DFT results

manganese monoboride (I41/amd, #141) / HSE12 / net spin moment 1.25 Bohr magnetons per atom; vs experimental value: MnB (Pnma): saturation moment per atom 0.9153 μB (polycrystal, 96.2% dense, 5 K, SQUID magnetometry)
Ag2Zn4NiFe (P4/mmm, #123) / LDA / net spin moment 0.22 Bohr magnetons per atom
Cd2Pd3Ni3 (P-6m2, #187), 1:1 superlattice / rev-vdW-DF2 / net spin moment 0.23 Bohr magnetons per atom
Co2IrMo (Ama2, #40) / MS2 / net spin moment 0.50 Bohr magnetons per atom
FeRh3 (P63/mmc, #194) / TM / net spin moment 0.87 Bohr magnetons per atom
PtMnSe4 (C2/m, #12) / rev-vdW-DF2 / net spin moment 0.45 Bohr magnetons per atom
Mn2Rh2Co2AlGa (P-4m2), 2 + 2 superlattice / PBEsol / net spin moment 1.01 Bohr magnetons per atom
XA-type AlNiFe2 / LDA / net spin moment 1.13 Bohr magnetons per atom; vs experimental value: saturation moment per atom 1.115 μB (inverse Heusler, Hg2CuTi type, SQUID magnetometry)
full-Heusler SnCo2Mn / SOGGA / net spin moment 1.25 Bohr magnetons per atom; vs experimental value: saturation moment per atom 1.235 μB (powder, 5 K, SQUID)
TaMnNi2 (I4/mmm) / r2SCAN / net spin moment 0.71 Bohr magnetons per atom
Zn3GaTi2 (R-3m, #166) / LDA / net spin moment 0.00 Bohr magnetons per atom
ordered Co2FeAl0.5Ga0.5 (P4/mmm, #123), 1:1 superlattice / PBEsol+SOC / net spin moment 1.24 Bohr magnetons per atom
inverse Heusler CoMn2Si (F-43m, #216) / LDA / net spin moment 0.74 Bohr magnetons per atom
FeMn3Nb2Ta2 (Pmm2, #25), 4:4 superlattice / PBEsol (remark: doubtful: differences from other cells or methods may come from unequal k-meshes, smearings or other settings) / net spin moment 0.08 Bohr magnetons per atom
Ni4Pt (I4/m, #87) / PBEsol / net spin moment 0.57 Bohr magnetons per atom
ordered Mo0.5W0.5BO4 (P-4, #81), 2:2 superlattice / PBEsol / net spin moment 0.08 Bohr magnetons per atom